First-principles data

Formula  Space group  Case  Method  Remark  Volume [A^3/atom]  experimental value
Cu2Se4Si  I-42m  +0.8% (110) biaxial strain  r2SCAN  -  22.2  -
iron phosphide Fe2P  I4/mcm  -  r2SCAN  -  10.9  Fe2P (P-62m): volume 11.46 Å³/atom (295 K, diffraction)
La3Rh4Ge4  Immm  +1.5% biaxial strain in the (001) plane  PBEsol  -  20.2  -
vanadium boride V3B2  P4/mbm  -1.6% (001) biaxial strain  vdW-DF3-opt2  -  9.5  unstrained V3B2 (P4/mbm): volume 10.02 Å³/atom (diffraction)
AsB4Ga2In2P7  P1  P1 configuration, 26% heteroatomic pairs  HSE06  -  16.7  -
RhCo2Ni2Al5 intermetallic  P4/mmm  -  r2SCAN  -  11.9  -
AlScSe2Te2Zn  C2  -  PET-MAD-S 1.6 (machine-learned potential)  -  29.6  -
Sn4S6SeTe  R3m  -  PET-OMat-S (machine-learned potential)  -  26.0  -
magnesium gold antimonide MgAuSb  F-43m  +2% (001) biaxial strain  HSEsol  -  22.3  -
cadmium tin oxide CdSnO3  R-3c  -2% (0001) biaxial strain  r2SCAN  -  12.2  -
zirconium vanadium indium carbide Zr3VIn2C2  P3m1  -  PBEsol  -  16.7  -
F2Fe2OSe2Sr2  I4/mmm  ferromagnetic configuration  PBEsol  -  16.6  -
trigonal FeGa2S4  -  AFM, alternating (10-10) planes  r²SCAN+rVV10  -  19.9  FeGa2S4 (P-3m1): volume 19.91 Å³/atom (diffraction)
ordered In0.25Al0.75As  Fmm2  -  PBEsol  -  24.1  -
As4Bi5S  Immm  -  PBEsol  -  26.0  -
ZrPt2Cu  I4/mmm  -  r2SCAN  -  15.7  -
ZrTaRu2 intermetallic  P4/mmm  uniaxial strain ∥ [100]: -1.2%  PBEsol  -  16.1  -
AlIn2Se2Te  Cm  -3% (001) biaxial strain  rev-vdW-DF2  -  29.1  -
CoAgInBi intermetallic  Pmn21  uniaxial strain ∥ [100]: -0.75%  PBEsol  -  19.8  -
La4CoBi2 intermetallic  Cmmm  -  SevenNet-l3i5 (machine-learned potential)  doubtful: it relaxed to a cell whose proportions differ from the given one's by over 8%  31.5  -
FeCo3Au3 intermetallic  R3m  -  EAM (force field)  -  13.8  -
yttrium nickel aluminum silicide Y2Ni4AlSi3  P-4m2  +1.6% (001) biaxial strain  BEEF-vdW  -  15.5  -
tungsten indium carbide W2InC  P63/mmc  -  r2SCAN  -  14.7  -
ZrSnTe10  Amm2  at 2 GPa  rev-vdW-DF2  -  31.6  -
KLaCl4  P4/mmm  -  r2SCAN  -  29.2  -
Ca2Se3  P-1  -  r²SCANh  -  26.5  -
Ta2WCo9 intermetallic  R3m  -  EAM (force field)  -  12.2  -
barium lutetium oxide Ba2Lu2O5  P4/mmm  at 20 gigapascals  SCAN  -  14.7  -
titanium nickel sulfide Ti3NiS6  R-3  -  r2SCAN  -  16.9  volume 16.95 Å³/atom (diffraction)
PtCo2PdNi4 intermetallic  Pmmm  -  PBEsol  -  11.6  -
H2O4U  Cmce  -  r²SCAN+D3(BJ)  -  10.6  H2O4U (Pbca): volume 12.59 Å³/atom (diffraction)
bcc Co  -  -  PBEsol  -  10.6  Co (Fm-3m): volume 11.17 Å³/atom (diffraction)